Simulation summary

At the EAM (force field) level, B2 AlCo (at 5 GPa) (remark: without LO-TO splitting) shows a highest-frequency Γ mode without LO–TO splitting of 314 cm⁻¹.
According to SevenNet-l3i5 (machine-learned potential), AuAg3In [R3m] (remark: without LO-TO splitting) has a highest-frequency Γ mode without LO–TO splitting of 144 cm⁻¹.
According to rev-vdW-DF2, Br2Pb [Cmce, no. 64] (+1% (001) biaxial strain) (remark: without LO-TO splitting) has a highest-frequency Γ mode without LO–TO splitting of 141 cm⁻¹.
At the PET-OMat-S (machine-learned potential) level, In2N7Sc5 [C2/m, no. 12] (C2/m chemical order, 38% hetero-pairs) (remark: without LO-TO splitting) shows a highest-frequency Γ mode without LO–TO splitting of 601 cm⁻¹.
According to WC, CSnTi2 MAX phase (+1.6% (0001) biaxial strain) (remark: without LO-TO splitting) has a highest-frequency Γ mode without LO–TO splitting of 606 cm⁻¹.
According to DFT (r2SCAN), antiferrodistortive O3SrTi (uniaxial [001] strain of +2%) (remark: without LO-TO splitting) has a highest-frequency Γ mode without LO–TO splitting of 821 cm⁻¹. Experimentally, unstrained O3SrTi (cubic perovskite, Pm-3m) has a highest zone-centre phonon of 546 cm⁻¹ (earlier experimental reports).
At the vdW-DF-cx level, wurtzite InN [P63mc] (-1.5% uniaxial strain along [0001]) (remark: without LO-TO splitting) shows a highest-frequency Γ mode without LO–TO splitting of 542 cm⁻¹. Experiment gives InN (F-43m) a highest zone-centre phonon of 457 cm⁻¹ (film, Raman scattering).
According to DFT-PBEsol, TaCuCoAl [P4mm] (remark: without LO-TO splitting) has a highest-frequency Γ mode without LO–TO splitting of 325 cm⁻¹.
At the DFT-PBEsol level, Ga4PAsSb2 [P3m1] (remark: without LO-TO splitting) shows a highest-frequency Γ mode without LO–TO splitting of 346 cm⁻¹.
At the PET-OMAD-S (machine-learned potential) level, SnGeO4 [I-4m2] (+1.2% uniaxial strain along [001]) (remark: without LO-TO splitting) shows a highest-frequency Γ mode without LO–TO splitting of 787 cm⁻¹.
According to DFT (LDA), Lu2GaScS6 [P-6m2] (remark: without LO-TO splitting) has a highest-frequency Γ mode without LO–TO splitting of 423 cm⁻¹.
According to SevenNet-0 (machine-learned potential), Ba3Nb2O12SrZr2 [I4mm, no. 107] (remark: without LO-TO splitting) has a highest-frequency Γ mode without LO–TO splitting of 754 cm⁻¹.